DFT results

PBEsol+DMFT run on Rb2PdH6 (Fm-3m) finished: largest local d moment surviving at long times in the paramagnet = 0.018 μ_B, largest equal-time local magnetic moment of any d shell = 0.836 μ_B
GGA-PBEsol run on CuPt5 (P-62m) finished: lowest optical-branch frequency at the BZ center (negative for an imaginary mode) = 55.54 1/cm, phonon-limited basal-plane resistivity at 300 K = 26.73 μΩ·cm, phonon-limited resistivity along the c axis at 300 K = 44.38 μΩ·cm, electron-phonon coupling constant λ = 0.673, mean free path l_e of conduction electrons at 300 K = 2.880 nm
optB88-vdW run on CsH2I (Pmmn) finished: volume = 31.0 Å³ per atom
HSE06 run on Sn2PtCdO6 (Cmmm), +1.5% uniaxial strain along [001], other dimensions held finished: strain energy E_s = 2.630 meV/atom, σ (uniaxial, tension positive) = 4.464 GPa
r²SCAN run on Ni2PdS4 (Cmmm), at 3 GPa finished: average DOS within approximately ±0.2 eV of the Fermi level = 0.500 states/eV per atom
GGA-PBEsol run on Ga5In2As7 (R3m) finished: enthalpy of formation = -0.26 eV/atom
HSE06+D3 run on AuI (P-3m1) finished: theoretical bandgap = 1.30 eV
GGA-PBEsol run on rock-salt yttrium monosulfide finished: ν_H = 0.303, speed of sound (longitudinal, polycrystalline) = 5.820 km s⁻¹, transverse elastic wave velocity in the polycrystal = 3.095 km s⁻¹, Debye temperature from elastic wave velocities = 377.2 K; vs lab value: Poisson's ratio 0.284 (single crystal, isotropic average of ultrasonic single-crystal elastic constants), longitudinal speed of sound 5.794 km/s (single crystal, isotropic average of ultrasonic single-crystal elastic constants), transverse speed of sound 3181 m/s (NaCl type, polycrystal), Debye temperature 358 K (single crystal, calorimetric, low-temperature specific heat)
TPSSh run on Sn2HfO6 (Cm) finished: theoretical direct band gap = 3.371 eV
r2SCAN+D3(BJ)-ATM run on calcium molybdate (P2_1/c) finished: volume = 33.2 Å³ per atom; vs lab value: CaMoO4 (I41/a): volume 12.99 Å³/atom (298 K, diffraction)
PET-MAD-S 1.6 (machine-learned potential) run on LaMgNS (R3m) (remark: without LO-TO splitting) finished: highest-frequency Γ mode without LO–TO splitting = 430 1/cm
r2SCAN+D3(BJ) run on InSc4YN6 (Pm) (remark: doubtful: it includes the strain energy of another functional's geometry) finished: enthalpy of formation = -1.81 eV/atom